CdZnS2 (P3m1) by AM05 -> calculated minimum vertical band gap 1.334 eV
ordered Cd0.25Zn0.75S (P3m1), (0001) biaxial strain, ε = -1% by hybrid DFT (HSE06) -> calculated minimum vertical band gap 2.797 eV [observed: Cd0.25Zn0.75S (alloy, P63mc): band gap 3.2 eV (film, optical absorption)]
ordered Sn0.25Si0.75O2 (C2/m), under biaxial strain of -3% in the (010) plane, other dimensions fixed by HSE06@PBE -> calculated minimum vertical band gap 6.212 eV
Al3As2Sb (P3m1) by GW (G0W0@PBE) -> calculated minimum vertical band gap 1.560 eV
YAl3N4 (R-3m) by DFT-PBEsol -> calculated minimum vertical band gap 1.253 eV
BaPbAsBr (Pmm2) by HSE06@PBE -> calculated minimum vertical band gap 1.605 eV
NaLiSO (P3m1) by DFT-PBE -> calculated minimum vertical band gap 0.284 eV
WSTe (Cm), -2.4% [100] uniaxial strain by hybrid DFT (HSE06) -> calculated minimum vertical band gap 1.792 eV